First-principles data

Crystal, Space group, System, Theory, Remark, Result, experimental value
hafnium titanium vanadium nitride (Hf2Ti2VN5), "I4/mmm, No. 139", P = 4 GPa, DFT (PBEsol), -, V/N 10.0 Å³/atom, -
barium strontium zirconium oxide (BaSrZr2O6), "Fm-3m, No. 225", -, DFT (PBEsol), without LO-TO splitting, maximum zone-center phonon frequency (no LO-TO splitting) 820 1/cm, -
ruthenium cobalt silicide (RuCoSi4), "R-3m, No. 166", P = 6 GPa, DFT (PBE), -, ΔV/V -3.198 %, -
fcc copper, -, -, WC, -, DOS near EF (about ±0.2 eV) 0.308 states/eV per atom; average vF 10.74 10⁵ m/s, -
hafnium platinum nickel silicide (Hf2PtNiSi2), "P21/m, No. 11", -, SevenNet-l3i5 (machine-learned potential), without LO-TO splitting, maximum zone-center phonon frequency (no LO-TO splitting) 352 1/cm, -
niobium iron nickel silicide (Nb9Fe2Ni2Si), "I4/mcm, No. 140", -, DFT (PBE), -, V/N 15.8 Å³/atom, -
ordered Hf0.5Zr0.5O2, "C2/m, No. 12", +0.5% (010) biaxial strain, DFT (PBEsol), -, calculated smallest direct gap 3.499 eV, -
chromium(II) selenide, "P63/mmc, No. 194", -, HSE06 hybrid DFT, not the ground state, maximum atom-resolved spin moment 3.809 μ_B, "ordered moment = 2.9 μB (powder, for Cr, in the basal plane, neutron diffraction)"